Calculations on Mg3Al (Pm-3m) with GGA-PBEsol yield a bulk modulus of 46 GPa.
Experimentally, HfN (Fm-3m) has a bulk modulus of 306 GPa (rock salt). Calculations on rock-salt hafnium nitride (Fm-3m) with MACE-MPA-0 (machine-learned potential) yield a bulk modulus of 283 GPa.
With SevenNet-l3i5 (machine-learned potential), we obtain for platinum cobalt silicide (PtCoSi4) (P4/mmm) a bulk modulus of 164 GPa.
Calculations on Na2Mg2CS (P4mm) with GGA-PBEsol yield a bulk modulus of 44 GPa.
Calculations on HfSnSi2O8 (P2) with MACE-MPA-0+D3(BJ) (machine-learned potential) yield a bulk modulus of 192 GPa.
When Al (Fm-3m) is measured, the bulk modulus is 70 GPa (typical value). Calculations on Al (aluminum) with rVV10 yield a bulk modulus of 79 GPa.
Experiment gives Ta (Im-3m) a bulk modulus of 200 GPa (298 K, isothermal). With GGA-PBE, we obtain for alpha-tantalum a bulk modulus of 197 GPa.
Calculations on antiperovskite Yb3SnO (Pm-3m) with MACE-MPA-0 (machine-learned potential) yield a bulk modulus of 69 GPa.
Calculations on SiGe5P8 (Cc) with PET-OMat-S+D3(BJ) (machine-learned potential) yield a bulk modulus of 48 GPa.
Calculations on Cd2STe (P3m1) with PET-OMat-S+D3(BJ) (machine-learned potential) yield a bulk modulus of 47 GPa.
Calculations on the Li-In compound LiIn3 (Pm-3m) (using the YIn3 cell parameters) with r²SCAN yield a bulk modulus of 28 GPa.
When SrTe (Fm-3m) is measured, the bulk modulus is 40 GPa (powder, high-pressure X-ray diffraction). Calculations on rock-salt strontium telluride (Fm-3m) with LDA yield a bulk modulus of 39 GPa.